Rb₂Li₂TeSe [#74], [001] axis strained by +2%, remaining dimensions unchanged; HSE; computed electronic band gap 3.0 eV
Cs2MoF5 [P4/mmm], -1.5% biaxial strain in the (001) plane; HSE (remark: not the ground state); computed electronic band gap 3.3 eV
LiBrF₄ [#82]; RS-DDH; computed electronic band gap 7.7 eV
rhombohedral perovskite KNbO₃; HSE; computed electronic band gap 3.9 eV
Al5PAsSb3 [Imm2], at 1 GPa; evGW0@r2SCAN; computed electronic band gap 1.7 eV
CsPbBr₃ (cesium lead bromide) [#167], biaxially strained by -3% in the (0001) plane; HSE; computed electronic band gap 2.4 eV
SrPbO₃ (strontium lead oxide) [#140]; HSE; computed electronic band gap 0.9 eV; vs experimental value: SrPbO3 (Pnma): band gap = 1.76 eV (optical)
Ge₃SnTe₄ [#166]; GGA-PBEsol (remark: doubtful: the gap is so narrow that the bands may be crossed or inverted); computed electronic band gap 0.1 eV